| crystal | symmetry | case | experimental value | functional | remark | result |
|---|---|---|---|---|---|---|
| ZrNbAl | P63/mmc | - | - | HSE06 | - | theoretical band gap 0.0 eV |
| ordered SnS0.5SeTe0.5 | P3m1 | - | - | rev-vdW-DF2 | - | density of states within about 0.2 eV of the Fermi level 0.230 states/eV per atom; shear modulus (Hill average) 15.23 GPa; Young's modulus (Hill average) 39.85 GPa; elastic constant C11 76.31 GPa; elastic constant C12 36.30 GPa; elastic constant C13 21.89 GPa |
| Ti2MoNi | Fm-3m | - | - | LAK | - | density of states within about 0.2 eV of the Fermi level 0.474 states/eV per atom; mean Fermi velocity 3.345 10⁵ m/s |
| Hf8Fe3Ni | P422 | - | - | PET-OMat-S (machine-learned potential) | - | elastic constant C44 19.89 GPa; Poisson's ratio (Hill average) 0.406; longitudinal speed of sound in a polycrystal 3.566 km/s; transverse speed of sound in a polycrystal 1.422 km/s; elastic Debye temperature 182.4 K |
| W2RuNi | Pmm2 | ε_[001] = -1%, uniaxial | - | HSE06 | - | theoretical band gap 0.0 eV |
| MgGdCu2 | Fm-3m | - | - | PBEsol | - | lowest optical phonon at the zone centre (negative if imaginary) 77.93 cm⁻¹ |
| MnPtF6 | R-3 | - | - | HSE06 | - | theoretical band gap 3.8 eV |
| CaLaAsTe | R3m | - | - | r2SCAN | - | static dielectric constant 18 |
| CaZrPbO5 | P-1 | +2.4% uniaxial strain along [100] | - | r2SCAN | - | volume 14 Å³ per atom |
| CdGaAlSSe3 | P1 | +2% biaxial strain in the (001) plane | - | HSE06 | - | longest distance from Cd to its first shell of neighbours 2.676 Å; strain normal to the (001) plane -2.299 % |
| Bi2O2Se (bismuth oxyselenide) | I4/mmm | - | volume 18.49 Å³/atom (diffraction) | HSE06 | - | volume 18 Å³ per atom |
| Sr2PbO4 (strontium orthoplumbate) | I4/mmm | - | - | AM05 | - | mean electronic relative permittivity 4.510; long-wavelength refractive index (mean over directions) 2.124; birefringence (extraordinary less ordinary index) 0.005 |
| HfTi2GeO8 | Cmm2 | - | - | PBEsol | - | theoretical band gap 1.6 eV |
| 2H-tungsten disulfide | P63/mmc | - | - | HSE06+D3 | - | lowest optical phonon at the zone centre (negative if imaginary) 21.86 cm⁻¹ |
| ZrNbRu2 | Fm-3m | - | - | PBEsol | - | density of states within about 0.2 eV of the Fermi level 0.925 states/eV per atom; mean Fermi velocity 3.618 10⁵ m/s; Drude plasma energy (mean over directions) 4.873 eV; resistivity times mean free path, ρλ (mean over directions) 10.03 10⁻¹⁶ Ω m² |
| Sc6Sn2O | Fm-3m | - | - | HSE06 | - | theoretical band gap 0.0 eV |
| MgSiSb2 | Pna21 | - | - | PBEsol | - | volume 30 Å³ per atom |
| ordered Ga0.2Al0.8Sb | Imm2 | - | Ga0.2Al0.8Sb (alloy, F-43m): band gap 1.49 eV (300 K, cast ingot, p-type 8.6e17 to 2.8e18 cm-3, optical) | N12 | - | theoretical band gap 1.0 eV |
| ordered Cd0.75Hg0.25S0.75Se0.25 | P3m1 | - | - | PBEsol | - | elastic constant C13 42.41 GPa; elastic constant C33 91.17 GPa; elastic constant C44 13.75 GPa; Poisson's ratio (Hill average) 0.372; longitudinal speed of sound in a polycrystal 3.723 km/s; transverse speed of sound in a polycrystal 1.680 km/s |
| ordered Cs0.5Rb0.5H | R3m | - | - | mBEEF | - | mean electron effective mass 0.52 electron masses |
| W (tungsten) | P6/mmm | - | - | r2SCAN | - | density of states within about 0.2 eV of the Fermi level 1.302 states/eV per atom; mean Fermi velocity 3.529 10⁵ m/s |
| TaV5W2 | I4/mmm | - | - | PET-MAD-S 1.6 (machine-learned potential) | - | bulk modulus 177 GPa |
| Ba3CaSe4 | P4/mmm | -4.5% uniaxial strain along [110] | - | PBEsol | without LO-TO splitting | highest zone-center phonon frequency 183 cm⁻¹ |
| NaIn3P2Te2 | P-4m2 | -3% (001) biaxial strain | - | HSE06 | without LO-TO splitting | highest zone-center phonon frequency 332 cm⁻¹ |
| C54 titanium digermanide | Fddd | +2% equibiaxial strain in (100), other strain components zero | - | PET-OMat-S (machine-learned potential) | - | lowest optical phonon at the zone centre (negative if imaginary) 91.48 cm⁻¹ |
| AlPtCu4 | F-43m | - | - | r2SCAN | - | density of states within about 0.2 eV of the Fermi level 0.351 states/eV per atom; Drude plasma energy (mean over directions) 5.402 eV; resistivity times mean free path, ρλ (mean over directions) 11.34 10⁻¹⁶ Ω m² |
| NbPdPt | I4mm | - | - | PBEsol | - | volume 16 Å³ per atom |
| Cs3Rb5S4 | Pm | - | - | PBEsol | - | theoretical band gap 2.0 eV |
| BaInAlTe4 | P4/nbm | - | - | r2SCAN | - | formation energy -1.0 eV per atom |
| Cu2SiS2Te | Imm2 | under 12 GPa pressure | - | PBEsol | - | volume 17 Å³ per atom |
| Ca2Os2Ge2C | C2/m | - | - | LDA | - | density of states within about 0.2 eV of the Fermi level 0.347 states/eV per atom |
| MgHfO3 (magnesium hafnate) | R-3 | - | - | DD-RSH-CAM | - | theoretical smallest direct gap 8.423 eV |